DFT results

rhombohedral ordered Mg0.4Zn0.6O (space group No. 160), at 8 GPa
functional: DFT-PBE
electron effective mass m*: 0.24 m_e

cubic RbI (space group No. 225), on the lattice of KI
functional: GLLB-SC
electron effective mass m*: 0.35 m_e
experiment: unstrained RbI (Fm-3m): electron mass 0.365 mₑ (the bare band mass, the polaron's being 0.72)

PbZn4Se5 (space group R3m)
functional: r²SCAN+rVV10+SOC
volume: 25 Å3/atom

Fe7Co (space group Immm), +1% biaxial strain in the (001) plane
functional: MACE-MPA-0 (machine-learned potential)
strain-induced change in total energy: 2.960 meV atom⁻¹
direction-averaged in-plane stress σip (positive for tension): 3.939 GPa

hexagonal ordered AlSe0.5S0.5 (space group No. 186)
functional: PBEsol+D3
elastic stiffness constant C13: 15.06 GPa
elastic stiffness constant C33: 51.45 GPa
elastic stiffness constant C44: 11.85 GPa
polycrystalline Poisson's ratio ν (Hill average): 0.260

PdPt3Se3Te (space group Pm)
functional: DFT-PBEsol
B0: 104 GPa

perovskite NaSbO3 (space group Pnma), started as Pna21
functional: DFT-PBEsol
relative energy vs. the Pnma polymorph: 0.00 meV atom⁻¹

Hf2ZrCN (space group R3m), -1.5% biaxial strain in the (0001) plane
functional: DFT-r2SCAN
volume: 14 Å3/atom

orthorhombic Al6NiRh2Ru3 (space group No. 71)
functional: SevenNet-l3i5 (machine-learned potential)
remark: without LO-TO splitting
top zone-centre optical mode: 350 cm-1

rhombohedral AlMn3Mg2Se8 (space group No. 166), +2% biaxial strain in the (11-20) plane
functional: DFT-PBE
mean density of states in a window of roughly ±0.4 eV centred on EF: 0.331 states/eV per atom
spin polarisation of the electronic states near the Fermi level: 85.74 %
maximum local spin moment: 3.821 Bohr magnetons

rhombohedral Mg2GeSiO6 (space group No. 146)
functional: DFT-PBE
hole conductivity effective mass (directional harmonic mean): 2.277 m_e
G_VRH: 104.9 GPa
E_VRH: 262.7 GPa
elastic stiffness constant C11: 375.1 GPa
elastic stiffness constant C12: 134.5 GPa

orthorhombic SiO2 (space group No. 33)
functional: non-SCC DFTB (tight binding)
G_VRH: 33.75 GPa
E_VRH: 66.66 GPa
polycrystalline Poisson's ratio ν (Hill average): -0.013
longitudinal wave speed cL in a polycrystal: 5.286 km s⁻¹
vt (polycrystal): 3.761 km s⁻¹
elastic Debye temperature θD: 504.0 K
experiment: SiO2 (amorphous): Poisson's ratio 0.17; SiO2 (amorphous, fused quartz): shear modulus 31 GPa (293 K), transverse speed of sound 3764 m/s; SiO2 (amorphous, fused silica): Young's modulus 69 GPa (fiber); SiO2 (hexagonal): Debye temperature 602 K (from elastic constants); SiO2 (quartz, P3121): longitudinal speed of sound 5760 m/s (single crystal, thickness oscillation of piezoelectric plate)

hexagonal AlInCu2Co2 (space group No. 187)
functional: DFT-PBE
total density of states (TDOS) at EF: 0.527 states/eV per atom
spin polarisation of the electronic states near the Fermi level: -19.79 %
maximum local spin moment: 1.068 Bohr magnetons

tetragonal TiZr2Ba3O9 (space group No. 123), +0.5% uniaxial strain along [110]
functional: DFT-r2SCAN
strain-induced change in total energy: 0.232 meV atom⁻¹
stress along the uniaxial loading direction (positive for tension): 1.279 GPa

rhombohedral WHf4Si5 (space group No. 166), at 9 GPa
functional: MACE-MPA-0 (machine-learned potential)
volume: 17 Å3/atom

beta-brass (ZnCu)
functional: DFT-r2SCAN
mean density of states in a window of roughly ±0.2 eV centred on EF: 0.241 states/eV per atom
Fermi velocity averaged over the Fermi surface: 13.28 10⁵ m/s